Simulation summary

PBEsol gives F6GaRbSn (space group P1, no. 1) (fixed RbSnAlF6 cell) (remark: without LO-TO splitting) a top zone-centre optical mode of 542 1/cm.
optB88-vdW gives Ge4IrNi (space group P4/mmm, no. 123) a lowest q = 0 optical phonon frequency ν_opt (minus sign if imaginary) of 87.13 1/cm.
r2SCAN predicts that Ag5InO4 (space group P2/m, no. 10) has a density of states N(E) averaged over approximately EF ± 0.2 eV of 0.371 states/eV per atom.
r2SCAN+D4 gives LaLuS2F2 (space group C2/m) a reciprocal of the direction-averaged inverse hole effective mass of 0.589 m₀.
r2SCAN predicts that BSiPN4 (space group R3) (+1.5% biaxial strain in the (10-10) plane) has an E(ε) − E(0) of 7.819 meV/atom and an average of the two in-plane principal stresses (tension taken as positive) of 7.019 GPa.
rVV10 predicts that β-SeO2 (space group Pmc21) has a mean atomic volume of 14.7 Å³ per atom. In the lab, SeO2 (P42/mbc) shows a volume of 14.65 Å³/atom (173 K, diffraction).
PET-OMAD-S+D3(BJ) (machine-learned potential) gives ZnSiN2 (space group R-3m) an E_form of -0.64 eV/atom.
r2SCAN+D3(BJ) gives Ca2OS (space group R-3m, no. 166) (remark: doubtful: it includes the strain energy of another functional's geometry) an E_form of -2.77 eV/atom.
PBEsol gives Ge2Se3Sn2Te5 (space group P1, no. 1) a mean atomic volume of 31.9 Å³ per atom.
SCAN+rVV10 gives CaSe4Sr (space group P2/c, no. 13) a reciprocal of the direction-averaged inverse hole effective mass of 0.533 m₀.
PBEsol gives LuPd2Si2 (space group I4/mmm) a ρ0λ along c of 7.310 10⁻¹⁶ Ω m².
PBEsol gives ZrTiNi2Ge4 (space group P4mm) (at 20 GPa) a density of states N(E) averaged over approximately EF ± 0.2 eV of 0.625 states/eV per atom.